## NbMoSe4 [P-6m2]
r2SCAN+rVV10 results
near-Fermi-level density of states (DOS, window half-width ≈ 0.4 eV): 0.392 states/eV per atom

## Si4C3Ge [Amm2], neutral Ge-on-C antisite (site 2 of 2), 32-atom cell, from the pure elements
r²SCAN results
E_f: 1.47 eV

## BiSb3Se6 [R3m], P dopant on a Se site (PSe) (site 3 of 6), with 16.7% phosphorus
PBE+D3(BJ) results
a-axis lattice constant: 3.996 Å
average distance from the impurity site to the 3 nearest atoms: 2.711 Å
per-atom volume change ΔV/V0: -4.792 %

## WC-type tantalum mononitride, (11-20) facet, 5.9-Å-thick slab
PW91 results
remark: doubtful: it includes the strain energy of another functional's geometry
E_surf: 3.24 J m-2

## B1 zinc(II) oxide, Al dopant on a Zn site (AlZn), 1 out of 16
r²SCAN results
a-axis lattice constant: 4.284 Å
average distance from the impurity site to the 6 nearest atoms: 1.959 Å
per-atom volume change ΔV/V0: 0.544 %

## Cu2HgBr4 [I-42m], Cd dopant on a Hg site (CdHg), 1 out of 5
MACE-MPA-0 (machine-learned potential) results
ΔE_sub: -1.09 eV

## Ta2Se [P4/nmm], Hf substituting for Ta (8-fold site), 1 in 16
PBE+D3(BJ) results
ΔE_sub: -1.10 eV

## HfMoN2 [P3m1]
GGA-PBEsol results
near-Fermi-level density of states (DOS, window half-width ≈ 0.4 eV): 0.536 states/eV per atom

## 1T-TiTe2 [P-3m1], sheet, 4 layers
PBE+D2 results
E_vac − EF: 4.81 eV
lab value: TiTe2 (1T-CdI2 type, P-3m1): work function 5.5 eV ((001) face, very-low-energy electron diffraction)

## CdHg3Te4 [Pmm2], Ga dopant on a Hg site (GaHg) (site 1 of 4), 1 out of 12
WC results
calculated energy gap between occupied and unoccupied states: 0.000 eV

## monoclinic zinc tungstate, (010) facet, 11.6-Å-thick slab
HSE06@PBE results
EA: 3.70 eV

## Ga4Se3S, 2D slab
GGA-PBEsol results
mean NN distance: 2.408 Å
separation of the outermost nuclei along the surface normal: 4.864 Å
a-axis lattice constant: 7.420 Å
b lattice parameter: 12.85 Å
average distance from S to its 3 nearest neighbors: 2.363 Å
average distance from Se to its 3 nearest neighbors: 2.464 Å